Calculated properties

crystal	symmetry	system	theory	result	measured
InGaO3	C2/m	-	r²SCAN	volume per atom 11.5 A^3/atom	InGaO3 (P63/mmc): volume 11.42 Å³/atom (diffraction)
beta-GaSe	-	under an applied pressure of 1.5 GPa	PBE+D3(BJ)	lowest optical phonon frequency at Γ (imaginary shown as negative) 26.34 1/cm	-
Cs3MgNi2F9	P6_3/mmc	-	PBE+U	magnetic moment 0.27 μB per atom	-
Pb2HfZrO6	R3m	-0.5% uniaxial deformation along [11-20]	PBEsol	energy relative to the unstrained structure 0.241 meV per atom; σ (uniaxial, tension positive) -0.920 GPa	-